{"compound": "ordered Cd0.25Zn0.75Se", "space_group": "R3m", "system": "-2.4% (11-20) biaxial strain", "method": "r²SCAN", "theoretical smallest direct gap [eV]": 1.395, "observed": "Cd0.25Zn0.75Se (alloy, F-43m): band gap 2.46 eV (film, 15 K, photoluminescence)"}
{"compound": "ZrSi2C3", "space_group": "I-4m2", "method": "GGA-PBEsol", "theoretical smallest direct gap [eV]": 0.210}
{"compound": "BiAuOTe", "space_group": "Cmme", "system": "3 GPa", "method": "HSE", "theoretical smallest direct gap [eV]": 0.494}
{"compound": "ordered Sr0.5Ca0.5O", "space_group": "P4/mmm", "system": "8 GPa", "method": "HSE", "theoretical smallest direct gap [eV]": 4.882}
{"compound": "Al2ScYN4", "space_group": "P2/m", "system": "+2.4% (001) biaxial strain", "method": "evGW0@r2SCAN", "theoretical smallest direct gap [eV]": 1.933}
{"compound": "MgGeN2", "space_group": "P3m1", "system": "-1% uniaxial strain parallel to [0001]", "method": "r²SCAN", "theoretical smallest direct gap [eV]": 0.612, "observed": "MgGeN2 (Pna21): band gap 4.28 eV (film, optical transmittance)"}
{"compound": "AsSAt", "space_group": "P21/m", "method": "HSE03", "theoretical smallest direct gap [eV]": 1.652, "hole conductivity effective mass (directional harmonic mean) [m₀]": 0.544}
{"compound": "ZnSr2O2I2", "space_group": "C2/m", "method": "DD-r2SCANH", "theoretical smallest direct gap [eV]": 5.649}
{"compound": "RbNaPtF6", "space_group": "P312", "method": "r2SCAN+SOC", "theoretical smallest direct gap [eV]": 3.093}
{"compound": "Mo3S3Se2Te", "space_group": "Cm", "system": "-1.5% biaxial strain in the (001) plane", "method": "r²SCAN", "theoretical smallest direct gap [eV]": 1.472}
{"compound": "Li3ClI2", "space_group": "Imm2", "system": "+1.5% (001) biaxial strain", "method": "WC", "theoretical smallest direct gap [eV]": 4.294}
{"compound": "GeH", "space_group": "P-3m1", "method": "LDA", "theoretical smallest direct gap [eV]": 0.797}
{"compound": "BaS2", "space_group": "I4/mcm", "method": "HSE", "theoretical smallest direct gap [eV]": 2.598}
{"compound": "AgHBrI", "space_group": "Pm", "method": "MS0", "theoretical smallest direct gap [eV]": 2.438}
{"compound": "CdZnO2", "space_group": "P-4m2", "method": "PBEsol0+SOC", "theoretical smallest direct gap [eV]": 2.019}
{"compound": "ordered Cd0.75Zn0.25Se", "space_group": "P-4m2", "method": "MS1", "theoretical smallest direct gap [eV]": 1.024}